## kagome Fe3Sn2 (R-3m)
DFT (r2SCAN) results
remark: without LO-TO splitting
top zone-centre optical mode: 262 cm⁻¹

## triclinic BiCoF6 (P-1)
r2SCAN+U results
remark: without LO-TO splitting
top zone-centre optical mode: 554 cm⁻¹

## orthorhombic Na4BaCl6 (Cmcm)
r2SCAN+rVV10 results
remark: without LO-TO splitting
top zone-centre optical mode: 265 cm⁻¹

## orthorhombic TiSn7O16 (Immm)
DFT (r2SCAN) results
remark: without LO-TO splitting
top zone-centre optical mode: 770 cm⁻¹

## monoclinic SrCuInTe3 (P2_1/m)
r2SCAN+rVV10 results
remark: without LO-TO splitting
top zone-centre optical mode: 176 cm⁻¹

## orthorhombic Ba2Nb2O7 (Cmc2_1)
DFT (r2SCAN) results
remark: without LO-TO splitting
top zone-centre optical mode: 862 cm⁻¹

## hexagonal Ge2Sb2Te5 (P-3m1)
r2SCAN+rVV10 results
remark: without LO-TO splitting
top zone-centre optical mode: 190 cm⁻¹
experimental value: Ge2Sb2Te5 (alloy, P-3m1): highest zone-centre phonon = 173.4 cm⁻¹ (Raman scattering at 633 nm)

## rhombohedral BaHf(BO3)2 (R-3)
DFT (r2SCAN) results
remark: without LO-TO splitting
top zone-centre optical mode: 1263 cm⁻¹

## monoclinic C4H5LiO2 (C2/c)
r2SCAN+rVV10 results
remark: without LO-TO splitting
top zone-centre optical mode: 3158 cm⁻¹

## monoclinic AgRhF6 (P2_1/c)
PBEsol+U results
remark: without LO-TO splitting
top zone-centre optical mode: 632 cm⁻¹

## monoclinic SrAg2GeSe2S2 (C2)
DFT (r2SCAN) results
remark: without LO-TO splitting
top zone-centre optical mode: 380 cm⁻¹

## triclinic Ba(AsF6)F (P-1)
DFT (r2SCAN) results
remark: without LO-TO splitting
top zone-centre optical mode: 704 cm⁻¹